First-principles data

## CaRhNiSi2 [I-4m2, no. 119], +2.4% uniaxial strain along [110]
HSE results
calculated energy band gap: 0.00 eV

## 2H-WSe2 [P63/mmc], +3.6% shear strain between [11-20] and [0001]
GFN1-xTB (tight binding) results
calculated energy band gap: 1.34 eV
experimental value: unstrained WSe2 (P63/mmc): band gap = 1.2 eV (indirect)

## Hf2InC MAX phase [P63/mmc, no. 194]
SOGGA results
calculated energy band gap: 0.00 eV
experimental value: band gap = 0 eV (211 MAX phase, a metal, no gap)

## HfGe [P63/mmc, no. 194], started as NiAs type
HSE results
calculated energy band gap: 0.00 eV
experimental value: HfGe (Pnma): band gap = 0 eV (metallic, no gap)

## AlIn3Ga2As2P4 [C2, no. 5]
HSE results
calculated energy band gap: 1.62 eV

## Ga2BP3 [P3m1], -0.75% biaxial strain in the (0001) plane
HSE results
calculated energy band gap: 1.54 eV

## Ca3La2 [R-3m, no. 166]
HSE results
calculated energy band gap: 0.00 eV

## InGa4P5 [Imm2], on the lattice of InGa4As5
LC-ωPBE results
calculated energy band gap: 5.92 eV

## Cd6TeS5 [P1]
optB88-vdW results
remark: doubtful: the gap is so narrow that the bands may be crossed or inverted
calculated energy band gap: 0.11 eV

## SrCoO2 [P3121, no. 152]
HSE results
calculated energy band gap: 2.25 eV

## WNi6In [P4/mmm, no. 123]
HSE results
calculated energy band gap: 0.00 eV

## TaPtSe3Te [Cm, no. 8], -3.6% biaxial strain in the (100) plane, other dimensions held
HSE06+D3(BJ) results
calculated energy band gap: 0.00 eV

## RbRhTe2 [P-3m1], on the lattice of KRhTe2
GW (G0W0@r2SCAN) results
calculated energy band gap: 1.41 eV

## CuInS2 [P3m1, no. 156]
HSEsol results
calculated energy band gap: 1.41 eV
experimental value: CuInS2 (chalcopyrite, I-42d): band gap = 1.43 eV

## Hf2SiC [P63/mmc, no. 194]
LDA results
calculated energy band gap: 0.00 eV

## MgYAu2Cd2 [P-3m1]
WC results
calculated energy band gap: 0.00 eV

## Ta2Nb3C2N3 [P-6m2, no. 187], on the lattice of Ta2Mo3C2N3
HSE results
calculated energy band gap: 0.00 eV

## SrNbF7 [P21/m, no. 11]
HSEsol results
calculated energy band gap: 6.80 eV

## Be3N2 [P63/mmc, no. 194]
r²SCAN results
calculated energy band gap: 4.01 eV
experimental value: Be3N2 (Ia-3): band gap = 3.8 eV (film, ellipsometry)

## Ga4Al3P3Sb4 [R3m]
GGA-PBEsol results
calculated energy band gap: 0.00 eV

## VPtS3Te [P3m1, no. 156]
HSE results
calculated energy band gap: 0.00 eV

## VCu [P4/mmm, no. 123]
HSE results
calculated energy band gap: 0.00 eV

## Mg5STe4 [R3m]
r2SCAN0 results
calculated energy band gap: 3.71 eV

## MgRhCuIn [Pmmm]
HSE results
calculated energy band gap: 0.00 eV

## V4NiPd [Cmmm, no. 65], +1.5% biaxial strain in the (001) plane
WC results
calculated energy band gap: 0.00 eV

## Rb2TeO4 [I4/mmm, no. 139]
r²SCAN results
remark: doubtful: two programs disagree under PBEsol
calculated energy band gap: 1.78 eV

## Ti3W2Al [P4/mmm, no. 123]
HSE results
calculated energy band gap: 0.00 eV

## Sc2CoIn [P4/mmm], -0.5% biaxial strain in the (100) plane
HSE results
calculated energy band gap: 0.00 eV

## Sr2LaTaO6 [C2/m, no. 12], on the lattice of Ba2LaTaO6
v2-sregTM results
calculated energy band gap: 3.67 eV

## TaNbCo2SiGe [I-4, no. 82]
mBJ results
calculated energy band gap: 1.11 eV

## ordered Sc0.8Ga0.2N [Immm, no. 71]
rev-vdW-DF2 results
calculated energy band gap: 0.38 eV

## Ca2C3 [C2/m, no. 12]
HSE results
calculated energy band gap: 1.79 eV